Calculated properties

S2Sb2Se in R-3m, -0.75% biaxial strain parallel to (0001); r²SCAN+rVV10; average in-plane stress (tensile positive) -0.838 GPa
GaHf2 in I4/mmm, with the lattice vectors of Ti2Ga; DFT-LDA; density of states within about 0.2 eV of the Fermi energy 0.724 states/eV per atom; avg. Fermi velocity vF 4.201 10⁵ m/s
Cd3SSeTe in C2221; Stillinger-Weber (force field); G_VRH 27.77 GPa; modulus of elasticity (Hill average) 70.37 GPa; highest zone-center phonon frequency of the computed cell 350.3 cm-1; mixing energy relative to Cd3Se2Te and Cd3S2Te in the I-4m2 structure 1.054 meV/atom; isotropic Poisson ratio (VRH) 0.267; longitudinal sound velocity vl (polycrystalline) 3.962 km s⁻¹
delafossite YCuO2 in R-3m, +1% uniaxial strain along [11-20]; r2SCAN meta-GGA; lowest zone-center optical phonon frequency (negative if imaginary) 126.1 cm-1; mean high-frequency relative permittivity 4.626; orientationally averaged refractive index in the long-wavelength limit 2.151
SeSnSr2Te3 in Ama2; DFT (PBEsol); bulk modulus K 28 GPa
AlGa3PSb3 in Pmm2; HSE06 hybrid DFT (remark: without LO-TO splitting); maximum zone-center phonon frequency (no LO-TO splitting) 376 cm-1
rhombohedral boron nitride, at 1.5 GPa; r²SCAN+rVV10; relative volume change -3.276 %
thortveitite-type calcium pyroarsenate; MACE-MPA-0+D3(BJ) (machine-learned potential); E_form -2.3 eV atom⁻¹
GeO2 (germanium dioxide) in I-4m2; HSEsol; theoretical smallest direct gap 5.733 eV; vs expt.: GeO2 (rutile, P42/mnm): band gap 4.68 eV (10 K, optical absorption)
K2PdPt2Te4 in Fmmm; HSE06 hybrid DFT (remark: doubtful: the cell and its end members may not have kept one structure); mixing energy relative to K2Pt3Te4 and K2Pd3Te4 in the Fmmm structure -0.266 meV/atom
Zr2SSeTe2 in P3m1; r²SCAN+D3(BJ) (remark: without LO-TO splitting); maximum zone-center phonon frequency (no LO-TO splitting) 290 cm-1
Cu2S2Se2SiZn in Fmm2; r2SCAN meta-GGA; E_form -0.6 eV atom⁻¹
KLiS in P63/mmc; DD-r²SCANH; theoretical smallest direct gap 4.893 eV
ZrZnSn in P63/mmc; HSE06 hybrid DFT; theoretical Eg 0.0 eV
Ag2Au in I4/mmm, +3% biaxial strain in the (001) plane, other dimensions held; DFT (PBEsol); density of states within about 0.2 eV of the Fermi energy 0.286 states/eV per atom; avg. Fermi velocity vF 11.56 10⁵ m/s; strain energy per atom 24.05 meV/atom; average in-plane stress (tensile positive) 6.945 GPa
Ag3NaS4Ti in P-43m; DFT (PBEsol) (remark: without LO-TO splitting); maximum zone-center phonon frequency (no LO-TO splitting) 390 cm-1